Computed values

* IrCoNi₂Al₄ in Fmmm: rMS-RPBEl (remark: doubtful: it includes the strain energy of another functional's geometry) E − E(Pmm2 ordering) 4.036 meV atom⁻¹
* UFeAl in P-62m: PET-OMat-S (machine-learned potential) V/N 16.4 A^3/atom
* Sr₂SnPtO₆ in Fm-3m: DFT (PBEsol) V/N 12.8 A^3/atom
* Cd2Pb3SnS6 in P3m1, on the lattice of Mg2Pb3SnS6: DFT (PBEsol) average nearest-neighbour interatomic distance 2.811 Å, mean distance between the cadmium site and the 6 closest atoms 2.723 Å
* Na₂BePbP₂ in P3m1, biaxially strained by -2% in the (0001) plane: r²SCAN+D3(BJ) strain energy 8.021 meV atom⁻¹, avg. in-plane stress (+ = tension) -3.105 GPa
* PbBi2Te2Se2 in P2/m, -3% uniaxial strain along [100]: rev-vdW-DF2 (remark: doubtful: the gap is so narrow that the bands may be inverted) me* 0.13 m₀
* Au6Ga in R-3: HSE06 hybrid DFT calculated E_gap 0.00 eV
* MnRhPdGa in F-43m: HSE06 hybrid DFT magnetization M 1.26 Bohr magnetons per atom
* SrTaO₂ in C2/m: r2SCAN meta-GGA mean distance between the strontium site and the 6 closest atoms 2.550 Å
* InGaS₃ in P6₃/mmc: HSE03 calculated direct band gap 0.688 eV [expt.: InGaS3 (P61): band gap 2.73 eV (imaging spectroscopic ellipsometry)]
* Mg₂CdZnO₄ in P3m1, biaxially strained by -1.2% in the (0001) plane: r2SCAN meta-GGA (remark: doubtful) low-frequency dielectric constant 7.5
* Hf₃TiP₄ in P-3m1: DFT (PBEsol) formation energy per atom -1.34 eV per atom
* SrFe₂Se₄ in I4/m: r2SCAN meta-GGA (remark: doubtful) formation energy per atom -0.79 eV per atom
* Ca₄GaTaO₈ in Cmmm: r2SCAN meta-GGA ρ_calc 4.989 g/cm3, average nearest-neighbour interatomic distance 2.035 Å, cell length a 5.473 Å, unit-cell parameter b 12.01 Å, lattice parameter c 5.462 Å, mean distance between the calcium site and the 9 closest atoms 2.633 Å
* Zn₄SSe₂Te in Pmm2: Stillinger-Weber (force field) shear modulus (VRH average) 35.18 GPa, modulus of elasticity (Hill average) 92.47 GPa, VRH Poisson's ratio 0.314, longitudinal sound velocity vl (polycrystalline) 5.045 km s⁻¹, transverse wave speed cT in a polycrystalline solid 2.625 km s⁻¹, θD from the mean sound velocity 305.1 K
* In3RbNa2BiAs in P3m1: DFT (PBEsol) formation energy per atom -0.13 eV per atom
* Cs₂AgSiBr₅Cl in I4mm: PET-OMAD-S (machine-learned potential) shear modulus (VRH average) 12.10 GPa, modulus of elasticity (Hill average) 31.81 GPa, elastic stiffness c11 45.36 GPa, elastic stiffness c12 25.30 GPa, elastic stiffness c13 19.57 GPa, elastic stiffness c33 39.31 GPa
* yttrium(III) iodide in P6₃/m: PBEsol+U V/N 40.6 A^3/atom [expt.: YI3 (R-3): volume 42.23 Å³/atom (293 K, diffraction)]
* BaMg₂Si₂O₇ in C2/c, biaxially strained by +1.5% in the (001) plane: DFT (PBEsol) (remark: without LO-TO splitting) highest phonon wavenumber at q = 0 (without LO–TO splitting) 1011 cm^-1
* Hg₃AsCl₃ in Pm: r2SCAN meta-GGA V/N 29.9 A^3/atom
* ScIn₂Ga₂N₅ in R3m: DFT (PBEsol) formation energy per atom -0.53 eV per atom
* MoCr2AlC2 in P63/mmc: DFT (PBEsol) transverse wave speed cT in a polycrystalline solid 4.333 km s⁻¹, θD from the mean sound velocity 646.3 K
* PtAg₃ in Pm-3m: M11-L (remark: doubtful: the k-mesh, or the interpolation on it, may be too coarse) D(E) averaged from about 0.2 eV below to about 0.2 eV above EF 0.231 states/eV per atom, mean Fermi velocity ⟨vF⟩ 10.42 10⁵ m/s
* In₄PAsSb₂ in Aem2: DFT (PBEsol) V/N 30.5 A^3/atom
* CoAg3 in Pm-3m: AM05 (remark: doubtful) mean Fermi velocity ⟨vF⟩ 1.721 10⁵ m/s, near-EF spin polarization -78.52 %
* Mo₂CoNiSi₂ in F-43m: PET-OMat-S (machine-learned potential) shear modulus (VRH average) 40.44 GPa, modulus of elasticity (Hill average) 112.7 GPa, elastic stiffness c11 232.2 GPa, elastic stiffness c12 148.8 GPa, elastic stiffness c44 39.61 GPa, VRH Poisson's ratio 0.394
* InGa₃N₃Sb in P3m1: HSE06 hybrid DFT calculated E_gap 0.00 eV
* Ba2TiSnO6 in P4/mmm, P4/mmm order with 67% unlike pairs: rigid-ion Morse (force field) E − E(Fm-3m ordering) 2.900 meV atom⁻¹
* InTi₃Bi₅ in P6/mmm: DFT (PBEsol) calculated E_gap 0.00 eV
* C6H10Se6 in C2, at 6 GPa: HSE06+D3(BJ) calculated direct band gap 1.670 eV
* zeta′-Au₅Sn, biaxially strained by +1.5% in the (0001) plane: r2SCAN meta-GGA avg. in-plane stress (+ = tension) 1.925 GPa
* Ti8CoZn3 in P4/mmm: r2SCAN meta-GGA V/N 15.7 A^3/atom